Computed values

tetragonal LaAu2B2 (space group #139) was studied in optB88-vdW, where its heat of formation equals -0.13 eV per atom.
Within LDA, tetragonal ordered Hf0.5Ti0.5O2 (space group #141) (remark: doubtful: it includes the strain energy of another functional's geometry) is found to have a heat of formation of -3.59 eV per atom. Experimentally, HfTiO4 (orthorhombic alpha-PbO2 type, disordered, Pbcn) has a formation enthalpy of -2034 kJ/mol, or -3.513 eV/atom (powder, 298 K, oxide-melt solution calorimetry with tabulated oxide enthalpies).
Ti2Ga (space group P63/mmc) was studied in PET-OMat-S (machine-learned potential), where its heat of formation equals -0.41 eV per atom. Measurements on Ti2Ga (P63/mmc) find a formation enthalpy of -117 kJ/mol, or -0.404 eV per atom (give or take 0.015, by high-temperature direct synthesis calorimetry).
Within PBEsol, trigonal Nb2TaCN2 (space group #156) is found to have a heat of formation of -1.00 eV per atom.
trigonal MoNbSi (space group #156) was studied in r2SCAN, where its heat of formation equals 0.09 eV per atom.
trigonal CaCd2Sb2 (space group #164) was studied in PBE, where its heat of formation equals -0.47 eV per atom.
trigonal VWCN (space group #156) was studied in PBEsol, where its heat of formation equals -0.69 eV per atom.
Within PBEsol, Ba3SrN2Br2 (space group Pm) is found to have a heat of formation of -1.37 eV per atom.
Within PET-MAD-S 1.6 (machine-learned potential), LiPN2 (space group I-42d) is found to have a heat of formation of -0.99 eV per atom.
Within PBE, L12 LaPd3 is found to have a heat of formation of -0.76 eV per atom.
Within PET-OMAD-S (machine-learned potential), Sc3RhAu2 (space group P-3m1) is found to have a heat of formation of -0.85 eV per atom.
monoclinic NbAs2 (niobium diarsenide) (space group #12) was studied in LDA (remark: doubtful: it includes the strain energy of another functional's geometry), where its heat of formation equals -0.60 eV per atom.
Within SevenNet-l3i5 (machine-learned potential), L10 PdCd is found to have a heat of formation of -0.41 eV per atom.
CuInSe2 (space group R-3m) was studied in PBE, where its heat of formation equals -0.29 eV per atom. In experiments on CuInSe2 (I-42d), the formation enthalpy is -200 kJ/mol.
D022-TiGa3 was studied in PET-OMat-S (machine-learned potential), where its heat of formation equals -0.36 eV per atom.
InBNP (space group P3m1) was studied in LDA, where its heat of formation equals -0.29 eV per atom.
Within PET-OMat-S (machine-learned potential), NaZnGe (space group P4/nmm) is found to have a heat of formation of -0.10 eV per atom.
trigonal HfMoSi (space group #156) was studied in r2SCAN, where its heat of formation equals -0.08 eV per atom.
Within PET-OMAD-S (machine-learned potential), rhombohedral RbInSe2 (rubidium indium diselenide) (space group #166) is found to have a heat of formation of -0.83 eV per atom.
fluorite-type AuIn2 was studied in r2SCAN, where its heat of formation equals -0.31 eV per atom. In the lab, it shows a formation enthalpy of -18 kcal/mol (298.15 K).
layered perovskite K2MgF4 was studied in PBE, where its heat of formation equals -3.11 eV per atom.
Within PBEsol, cubic KLi2Sb (space group #225) is found to have a heat of formation of -0.52 eV per atom.
Within MACE-MPA-0 (machine-learned potential), tetragonal HfTaCN (space group #123) is found to have a heat of formation of -1.12 eV per atom.
Be5Pd (space group F-43m) was studied in PBEsol, where its heat of formation equals -0.33 eV per atom.